Calculated properties

## ZrTi<sub>3</sub>Si<sub>4</sub> [Pm, #6]
DFT (PBE) results
lattice constant a: 5.099 Å
lattice constant b: 3.687 Å
lattice constant c: 6.675 Å
density: 4.594 g/cm³
mean distance to the nearest neighbour: 2.518 Å
β of the conventional cell: 90.61 °

## RbWP<sub>2</sub>F [P4/mmm, #123]
PET-MAD-S 1.6 (machine-learned potential) results
elastic constant C11: 441.9 GPa
elastic constant C12: -70.55 GPa
elastic constant C13: 59.05 GPa
elastic constant C33: 108.2 GPa
elastic constant C44: 50.37 GPa

## Cs<sub>2</sub>BiSbTe<sub>4</sub> [C2/m, #12]
DFT (PBEsol) results
volume: 38.9 Å³/atom

## Sr<sub>3</sub>HfTi<sub>2</sub>O<sub>9</sub> [P4/mmm, #123], under an applied pressure of 8 GPa
DFT (PBE) results
lattice constant a: 3.968 Å
lattice constant c: 11.80 Å
density: 6.085 g/cm³
mean distance to the nearest neighbour: 2.111 Å
shortest distance from O to its first shell of neighbours: 1.906 Å
longest distance from O to its first shell of neighbours: 2.075 Å

## Sn<sub>2</sub>GeP<sub>4</sub> [P2<sub>1</sub>/m, #11]
r2SCAN meta-GGA results
mean distance from the P site to its 3 nearest neighbours: 2.474 Å

## Nb<sub>2</sub>AlC MAX phase [P6<sub>3</sub>/mmc, #194]
DFT-LDA results
density of states within about 0.2 eV of the Fermi level: 0.390 states/eV per atom

## VNiSi [P-62m, #189]
PET-OMat-S (machine-learned potential) results
remark: not the ground state
elastic constant C44: 134.6 GPa
Poisson's ratio (Hill average): 0.278
longitudinal speed of sound in a polycrystal: 7.139 km/s
transverse speed of sound in a polycrystal: 3.961 km/s
elastic Debye temperature: 569.6 K

## orthorhombic MgSiN2 [Pna21], +2.4% uniaxial strain along [010], other dimensions held
DFT (PBEsol) results
remark: without LO-TO splitting
top optical phonon: 928 cm-1
experimental value: unstrained MgSiN2 (wurtzite-derived orthorhombic, Pna21): highest zone-centre phonon = 1026 cm⁻¹ (powder, Raman)

## AgFeO<sub>2</sub> [Cmcm, #63], uniaxial strain ε = +3% along [100]
DFT (PBE) results
remark: doubtful
uniaxial stress, positive in tension: 3.961 GPa

## Rb4Si2GeCS2 [Cm], +1.6% uniaxial strain along [100]
DFT (PBE) results
volume: 29.3 Å³/atom

## trigonal Cs3Sb2Br9 [P-3m1]
MACE-MPA-0+D3(BJ) (machine-learned potential) results
remark: without LO-TO splitting
top optical phonon: 213 cm-1
experimental value: highest zone-centre phonon = 210 cm⁻¹ (layered vacancy-ordered perovskite, powder, 300 K, Raman spectroscopy)

## Si-XII, (0001) in-plane biaxial strain of +1%
r2SCAN meta-GGA results
energy relative to the unstrained cell: 2.193 meV/atom
mean in-plane stress, positive in tension: 1.990 GPa

## MgNiFe4O8 [R3m], -2.4% biaxial strain in the (0001) plane
r2SCAN meta-GGA results
remark: not the ground state
volume: 10.4 Å³/atom

## layered LiNbO<sub>2</sub>, (0001) in-plane biaxial strain of +2%
DFT-LDA results
hole mass (harmonic mean over directions): 0.579 m_e

## KMg<sub>2</sub>Ga [F-43m, #216]
rVV10 results
energy of formation: 0.13 eV/atom

## orthorhombic HgO
HSE06@PBE results
calculated band gap: 2.17 eV
experimental value: band gap = 2.19 eV (photoconductivity)